Calculated properties

An atomically thin sheet of WSeTe was studied in LAK (remark: doubtful), where its EA equals 2.92 eV. ordered KCl0.5I0.25Br0.25 (space group P2/m) (m/n superlattice, m = 3, n = 3) was studied in DFT (LDA), where its density ρ equals 2.821 g/cc, its ⟨dNN⟩ equals 3.092 angstrom, its lattice parameter a equals 7.757 angstrom, its length of lattice vector b equals 13.44 angstrom, its unit-cell parameter c equals 7.794 angstrom and its lattice angle β of the conventional cell equals 109.4 °. Y2AgRbF8 (space group P2/m) (m/n superlattice, m = 1, n = 1) was studied in DFT (LDA), where its electron effective mass m* equals 0.60 m0. A sheet of Bi2Te3 was studied in DFT (LDA), where its calculated E_gap equals 0.97 eV. Ni2CrTiSb2 (space group R3m) was studied in DFT (r2SCAN), where its D(E) averaged from about 0.4 eV below to about 0.4 eV above EF equals 0.515 states/eV per atom, its DOS spin polarization near EF equals 75.93 % and its maximum atom-resolved spin moment equals 3.605 μ_B. Within DFT (r2SCAN), NbVTaCN2 (space group Amm2) (m/n superlattice, m = 2, n = 2) is found to have a mean atomic volume of 10.9 Å^3/atom. A sheet of InBiPBr (two layers, turned 180°, Bi over In) was studied in DFT (LDA) (remark: doubtful), where its D(E) averaged from about 0.2 eV below to about 0.2 eV above EF equals 0.195 states/eV per atom. AuSnCu4Ag2 (space group P3m1) (m/n superlattice, m = 1, n = 1) was studied in PET-OMAD-S (machine-learned potential), where its formation energy per atom equals 0.18 eV atom⁻¹. Experimentally, Ni (Fm-3m) has an ordered moment of 0.6 μB (fcc, for Ni, 0 K, neutron diffraction). Within PBE+SOC, Ni (space group Fm-3m) is found to have a D(E) averaged from about 0.4 eV below to about 0.4 eV above EF of 1.563 states/eV per atom and a maximum atom-resolved spin moment of 0.636 μ_B. SnCoAg2 (space group Pm) was studied in DFT (r2SCAN), where its net spin moment equals 0.42 μB/atom. AlTaScAs (space group Pm) was studied in PET-MAD-S 1.6 (machine-learned potential), where its formation energy per atom equals -0.50 eV atom⁻¹. Within PW91, Sc2YLaO6 (space group P-3m1) (m/n superlattice, m = 1, n = 1) (remark: doubtful: it includes the strain energy of another functional's geometry) is found to have a formation energy per atom of -3.63 eV atom⁻¹. Within DFT-PBE, VTaC2 (space group R-3m) is found to have a lattice parameter a of 3.076 angstrom, a unit-cell parameter c of 14.88 angstrom, a density ρ of 10.46 g/cc, a ⟨dNN⟩ of 2.149 angstrom and a mean interatomic distance between tantalum and its 6 nearest neighbouring atoms of 2.201 angstrom. An atomically thin sheet of ordered InTe0.5Se0.5 (2L, parallel, top-layer Se over bottom-layer Te) was studied in DFT-PBE (remark: doubtful), where its valence band maximum below the vacuum level equals 4.98 eV. Within PBE+D3, ordered ZnTe0.5Se0.5 (space group P3m1) is found to have an electron effective mass m* of 0.09 m0. A sheet of BiSbTe3 (two layers, turned 180°, Te over a deeper Te) was studied in DFT (r2SCAN), where its calculated E_gap equals 0.71 eV. CrN (space group P6_3/mmc) was studied in DFT-PBE, where its calculated E_gap equals 0.00 eV. Within HSE06@PBE, a sheet of WSTe (two layers, turned 180°, S over Te) (remark: doubtful) is found to have an EA of 2.74 eV. An atomically thin sheet of Bi2SeTe2 (double layer, interlayer rotation 180°, Te–Te eclipsed across the interface) was studied in DFT (r2SCAN) (remark: doubtful), where its valence band maximum below the vacuum level equals 5.95 eV. SnRbCsCl6 (space group F-43m) (m/n superlattice, m = 1, n = 1) was studied in DFT (r2SCAN) (remark: doubtful: it includes the strain energy of another functional's geometry), where its formation energy per atom equals -1.78 eV atom⁻¹. Within DFT (LDA), an atomically thin sheet of BiSbSe3 (bilayer, parallel stacking, Se above subsurface Se) (remark: doubtful: it includes the strain energy of another functional's geometry) is found to have an interlayer binding energy of the bilayer of 0.286 J m⁻². Within DFT-PBEsol, AlNb2C MAX phase is found to have a D(E) averaged from about 0.4 eV below to about 0.4 eV above EF of 0.383 states/eV per atom. GaIn2As2Sb (space group P3m1) was studied in DFT-PBEsol, where its formation energy per atom equals -0.13 eV atom⁻¹. Within DFT-PBEsol, Si6GeCSn4 (space group P-4m2) (m/n superlattice, m = 1, n = 1) is found to have a formation energy per atom of 0.37 eV atom⁻¹. Within rev-vdW-DF2, ordered Sn0.25Ge0.75S0.5Te0.25Se0.25 (space group Pm) (m/n superlattice, m = 1, n = 1) is found to have a mean atomic volume of 24.6 Å^3/atom. Within DFT (LDA), a sheet of VS2 (two layers, parallel, S over V) is found to have a net spin moment of 0.00 μB/atom. Within MACE-MPA-0 (machine-learned potential), an atomically thin sheet of PbBr2 (remark: doubtful: it includes the strain energy of another functional's geometry) is found to have a formation energy per atom of -1.10 eV atom⁻¹. An atomically thin sheet of SnSTe (2L, parallel, top-layer Te over bottom-layer S) was studied in optB86b-vdW, where its calculated E_gap equals 0.00 eV. LiAgTi2 (space group P4mm) was studied in WC, where its D(E) averaged from about 0.4 eV below to about 0.4 eV above EF equals 0.626 states/eV per atom. Hf4H7O (space group P-43m) was studied in SevenNet-l3i5 (machine-learned potential), where its compression modulus equals 175 GPa. Within MACE-MPA-0 (machine-learned potential), LaYBr6 (space group P-6) (remark: doubtful: it relaxed to a cell whose proportions differ from the given one's by over 8%) is found to have a single-crystal elastic constant C11 of -15.62 GPa, a single-crystal elastic constant C12 of 25.78 GPa, a single-crystal elastic constant C13 of 16.96 GPa, a single-crystal elastic constant C33 of 65.96 GPa, a single-crystal elastic constant C44 of 18.39 GPa and a maximum phonon frequency at Γ (simulation cell) of 166.9 cm^-1. Experimentally, AlP (F-43m) has a = 5.467 Å and a density of 2.4 g/cm³ (cubic, 300 K). zinc-blende AlP was studied in DFT-PBEsol, where its lattice parameter a equals 5.471 angstrom, its density ρ equals 2.350 g/cc, its ⟨dNN⟩ equals 2.369 angstrom and its mean interatomic distance between aluminum and its 4 nearest neighbouring atoms equals 2.369 angstrom.